Simulation summary

At the DFT (PBEsol) level, sulvanite-type copper niobium selenide shows a volume per atom of 22 A^3/atom.
At the DFT (PBEsol) level, cubic zinc sulfide shows a volume per atom of 19 A^3/atom. In the lab, ZnS (F-43m) shows a volume of 19.84 Å³/atom (diffraction).